formula; space group; case; theory; remark; result; expt.
MnGeSe4; C2/m, monoclinic; AFM, alternating (010) planes; rVV10; -; mean atomic volume 22 Å³ per atom; -
scandium tantalate; P2_1, monoclinic; shear strain of +3% between the [100] and [010] directions; r²SCAN; -; effective mass of electrons 2.27 mₑ; -
YAg2Si2; I4/mmm, tetragonal; -; GGA-PBEsol; -; "elastic tensor component C33 191.8 GPa; elastic tensor component C44 72.01 GPa; VRH Poisson's ratio 0.281; polycrystalline longitudinal elastic wave velocity v_l 5.319 km s⁻¹; transverse elastic wave velocity in the polycrystal 2.935 km s⁻¹; θ_D^el 372.6 K"; -
PdAu2; C2/m, monoclinic; -; SG4; -; density of states N(E) averaged over approximately E_F ± 0.2 eV 0.386 states/eV per atom; -
SrCoNiP2; C2, monoclinic; -; SCAN+rVV10; doubtful: it includes the strain energy of another functional's geometry; formation energy -0.9 eV/atom; -
In2GaBP4; I-42m, tetragonal; -; MS1; -; formation energy -0.2 eV/atom; -
CuAuInAlTe4; I-4, tetragonal; (110) biaxial strain, ε = +1.6%; DFT-LDA; -; mean atomic volume 29 Å³ per atom; -
CaLa2O4; Fd-3m, cubic; -; GGA-PBEsol; -; effective mass of electrons 0.88 mₑ; -
gurimite (barium orthovanadate); -; -; AM05; -; theoretical E_gap 3.7 eV; band gap 3.57 eV (powder, UV-vis diffuse reflectance)
Cu2CdSe4; I41/a; -; GGA-PBEsol; -; mean atomic volume 20 Å³ per atom; -
Zr2BP; Cmcm, orthorhombic; -; r²SCAN; -; theoretical E_gap 0.0 eV; -
InSc3N3Sb; P3m1; -; r2SCAN+rVV10; -; density of states N(E) averaged over approximately E_F ± 0.2 eV 0.316 states/eV per atom; -
Ag5CoSn2; R3m; -; PET-OMat-S (machine-learned potential); -; "G_Hill 12.53 GPa; modulus of elasticity (Hill average) 35.70 GPa; elastic tensor component C11 119.4 GPa; elastic tensor component C12 71.15 GPa; elastic tensor component C13 51.23 GPa; elastic tensor component C33 128.7 GPa"; -
ZrTaS2Te2; P3m1; -; vdW-DF2; -; formation energy -1.0 eV/atom; -
MgCd2Te3; Cm, monoclinic; chemically ordered, Imm2; vdW-DF-C09; doubtful: it includes the strain energy of another functional's geometry; relative energy vs. Cc ordering -0.046 meV/atom; -
Eu2Rh2Al8SiGe3; I4mm, tetragonal; at 16 GPa; SOGGA; -; net magnetic moment μ 0.9 μ_B/atom; -
BeHgSiSe4; I-4, tetragonal; -; PET-OMAD-S (machine-learned potential); without LO-TO splitting; maximum zone-center phonon frequency (no LO-TO splitting) 485 cm^-1; -
Nb2Co; P-3m1, trigonal; (0001) biaxial strain, ε = -3%; GGA-PBEsol; -; "strain energy E_s 25.11 meV/atom; half-trace of the in-plane stress tensor (compression negative) -8.761 GPa"; -
Rh2CoPtAl4; R-3m, rhombohedral; -; GGA-PBEsol; -; formation energy -0.9 eV/atom; -
InGaAl4Se6; Cm, monoclinic; -; BLYP+D3; -; hole conductivity effective mass (directional harmonic mean) 1.286 mₑ; -
WAlO4; Cmmm, orthorhombic; (001) biaxial strain, ε = -0.75%; r²SCAN; -; mean atomic volume 10 Å³ per atom; unstrained WAlO4 (C2/m): volume 9.78 Å³/atom (diffraction)
Nd2MnO4; I4/mmm, tetragonal; -; SevenNet-0 (machine-learned potential); -; bulk modulus K 122 GPa; -
Co4Pt3Ni; Immm; -; r²SCAN; -; "density of states N(E) averaged over approximately E_F ± 0.2 eV 0.737 states/eV per atom; spin polarisation in the vicinity of the Fermi level -70.41 %; largest local magnetic moment (spin contribution) 2.077 μB"; -
Heusler Co2FeIn; Fm-3m, cubic; -; r²SCAN; -; "elastic tensor component C12 132.7 GPa; elastic tensor component C44 104.6 GPa; largest local magnetic moment (spin contribution) 3.059 μB; VRH Poisson's ratio 0.302; polycrystalline longitudinal elastic wave velocity v_l 5.338 km s⁻¹; transverse elastic wave velocity in the polycrystal 2.842 km s⁻¹"; -
TiW2; P6_3/mmc, hexagonal; -; EAM (force field); -; "G_Hill 72.39 GPa; modulus of elasticity (Hill average) 190.8 GPa; elastic tensor component C11 284.3 GPa; elastic tensor component C12 119.5 GPa; elastic tensor component C13 123.3 GPa; elastic tensor component C33 270.0 GPa"; -
Co3FeNi2; P3m1, trigonal; -; MACE-MPA-0 (machine-learned potential); -; "elastic tensor component C44 55.38 GPa; VRH Poisson's ratio 0.327; polycrystalline longitudinal elastic wave velocity v_l 5.481 km s⁻¹; transverse elastic wave velocity in the polycrystal 2.777 km s⁻¹; θ_D^el 414.8 K"; -
IrRu7; Fm-3m, cubic; -; DFT-LDA; -; density of states N(E) averaged over approximately E_F ± 0.2 eV 0.994 states/eV per atom; -
Cs2AuAs; Cmcm; -; SevenNet-0 (machine-learned potential); -; lowest ω_opt(Γ) (< 0 if imaginary) 14.96 cm^-1; -
Ni4Ru5Cu; P4/mmm; -; HSE; doubtful: it includes the strain energy of another functional's geometry; formation energy 0.3 eV/atom; -
CoMo2Si2; C2/m, monoclinic; -; PET-OMat-S (machine-learned potential); -; mean atomic volume 13 Å³ per atom; -
A15 Cr3Ge; -; -; DFT-LDA; -; density of states N(E) averaged over approximately E_F ± 0.2 eV 0.727 states/eV per atom; -
Cs3K3Bi2; P3m1, trigonal; -; PET-OMAD-S (machine-learned potential); -; formation energy -0.4 eV/atom; -